We ran optB88-vdW on K$_{2}$ScSbTe$_{3}$S (Pm) (+2.4% axial strain along [001] at fixed cross-section) and found that its computed smallest direct gap is 1.486 eV.

When BeAg2Br4 (I-42m) is calculated with DFT (PBEsol), the elastic constant C13 is 18.54 GPa, the elastic constant C33 is 28.37 GPa, the elastic constant C44 is 7.95 GPa, the Poisson's ratio (Hill average) is 0.373, the longitudinal speed of sound in a polycrystal is 2.291 km/s and the transverse speed of sound in a polycrystal is 1.031 km/s.

We ran GW (G0W0 from PBE) on TiTaMnNi (F-43m) and found that its density of states within about 0.2 eV of the Fermi level is 1.190 states/eV per atom and its mean Fermi velocity is 2.562 10⁵ m/s.

When MgSc2SeSTe2 (P1) is calculated with DFT (PBEsol), the static permittivity is 9.5.

When A15 V$_{3}$Ge (uniaxial [110] strain of +2.4%) is calculated with DFT-LDA, the density of states within about 0.2 eV of the Fermi level is 1.447 states/eV per atom, the energy relative to the unstrained cell is 1.665 meV/atom and the uniaxial stress, positive in tension is 3.908 GPa.

When Li2CN2 (I4/mmm) is calculated with AM05, the volume is 12.4 Å³/atom. In the lab, it shows a volume of 11.78 Å³/atom (diffraction).

When TiTaNb$_{2}$N$_{4}$ (P4mm) is calculated with r2SCAN meta-GGA, the volume is 10.4 Å³/atom.

We ran MEAM (force field) on fcc Ir (uniaxial [111] strain of -2.25%) and found that its energy relative to the unstrained cell is 15.12 meV/atom and its uniaxial stress, positive in tension is -15.33 GPa.